As measured, GeSe (Pnma) has a volume of 22.91 Å³/atom (diffraction). We ran rVV10 on cubic GeSe and found that its average volume per atom is 24 A^3/atom.

When K3TaO8 (I-42m, no. 121) (+1.6% biaxial strain in the (001) plane, other dimensions held) is calculated with DFT (PBEsol), the E_strained − E_unstrained is 1.873 meV/atom and the ⟨σ∥⟩ (tension positive) is 1.577 GPa.

In the lab, Li2ZrO3 (C2/c) shows a = 5.427, b = 9.031, c = 5.423 Å (powder X-ray diffraction, on the paper's own axes). In the lab, unstrained Li2ZrO3 (C2/c) shows a density of 4.15 g/cm³. We ran DFT (PBE) on monoclinic Li2ZrO3 (-1% biaxial strain in the (001) plane) and found that its lattice parameter along the a axis is 5.400 Å, its b-axis length is 8.985 Å, its c-axis lattice parameter is 5.454 Å, its mass density is 4.150 g/cm3, its average nearest-neighbor distance ⟨dNN⟩ is 2.077 Å and its shortest Li–neighbor distance in the first coordination shell is 2.053 Å.

When CoPtCu6 (P-6m2, no. 187) is calculated with DFT (PBE), the magnetic moment per atom is 0.2 Bohr magnetons per atom.